Calculated properties

double perovskite Pb2MgTeO6 in Fm-3m; HSE06+D3; V/N 12.3 Å^3/atom; vs lab value: volume = 12.72 Å³/atom (diffraction)
CaPbTe2 in P4/mmm; r2SCAN; magnitude of the exchange splitting of the conduction band edge 0.00 eV; splitting between the lowest and next conduction bands at the conduction band minimum 0.13 eV; minimum energy spacing between the highest and second-highest valence bands near the band edge 0.75 eV; hole effective mass in the lightest direction 0.14 m_0; mh* along the heaviest direction 0.27 m_0; energy separation between the VBM and the opposite-spin valence band edge 0.00 eV
TiTa2Se4 in C2/m; PBEsol; shear modulus 58 GPa; Young modulus 145 GPa
La3Pt2 in R-3; r2SCAN+rVV10; V/N 27.5 Å^3/atom
Ag5SbS4 in Cmc21; r2SCAN; heat of formation -0.18 eV per atom
scandium disilicate(10-1) surface in P2_1/c; r2SCAN; surface energy σ 1.17 J m-2
calcium oxide; r2SCAN+U (on a learned potential's structures, which DFT didn't relax again where its forces were small, with any size correction from that potential's own relaxations); lowest energy barrier for long-range migration of interstitial H 0.662 eV
TlCu4S3(001) surface in P4/mmm; PBEsol; vacuum work function 3.68 eV